compound; space group; method; volume [Å³/atom]; experiment
Ba7Cu24SnO32; Fmm2; r2SCAN+U; 15.0; -
CGd2N6Si4; P21/c; DFT (r2SCAN); 11.8; -
O6Sn2Ti; P-421m; DFT (r2SCAN); 11.5; -
Zr3O3N2; Cmcm; hybrid DFT (HSE06); 14.2; -
zirconium silicon sulfide; P4/nmm; DFT (r2SCAN); 17.1; volume 16.95 Å³/atom (diffraction)
Cu2Na2Se4Th; C2/m; DFT (r2SCAN); 23.4; -
HfRh3; Pm-3m; DFT (r2SCAN); 15.0; volume 14.96 Å³/atom (diffraction)
AsCaNaO4; Pnma; DFT (r2SCAN); 14.2; volume 14.32 Å³/atom (173 K, diffraction)
O6SbScZn2; R3; DFT (r2SCAN); 11.1; -
AgTi2; I4/mmm; DFT (r2SCAN); 17.1; -
B53GaY27; P-6m2; DFT (r2SCAN); 12.3; -
Ca2Bi; I4/mmm; DFT (r2SCAN); 33.0; volume 30.71 Å³/atom (diffraction)
As4CaMg6O17; R-3m; DFT (r2SCAN); 11.4; -
As3LaTh2; Immm; r2SCAN+rVV10; 27.6; -
As2Ge2Te5; P-3m1; HSE06+D3; 25.4; -
AuBi2Rb; P2/m; r2SCAN+rVV10; 34.6; -
ZnGa3ON3; P3m1; r2SCAN+rVV10; 11.4; -
antiperovskite manganese copper nitride; Pm-3m; DFT (r2SCAN); 12.2; -
Er4P3Te; P63/mmc; DFT (r2SCAN); 23.4; -
N5ThY4; C2/m; DFT (r2SCAN); 15.2; -
In4O8Sn; C2/m; DFT (r2SCAN); 14.4; -
LuO8ScTa2; P2; DFT (r2SCAN); 12.0; -
ordered In0.5Al0.5Sb; I-42d; r2SCAN+rVV10; 31.7; -
full-Heusler Co2GeMn; -; DFT (r2SCAN); 11.5; -
Hf7Pd16PtSn8; Fm-3m; DFT (r2SCAN); 17.5; -
Hf3NZn; Cmcm; DFT (r2SCAN); 16.3; -
barium hexafluorosilicate; R-3m; r2SCAN+U; 13.1; volume 13.08 Å³/atom (diffraction)
FeN48W7Zr24; Cm; DFT (r2SCAN); 12.4; -
β-cadmium diphosphide; -; revTPSS; 23.4; volume 23.04 Å³/atom (diffraction)
BO9Tb3W; P63; DFT (r2SCAN); 11.9; -
CaCu2Se4Sn; I-4; DFT (r2SCAN); 25.9; -
Ga2Ta; P63/mmc; DFT (r2SCAN); 15.3; -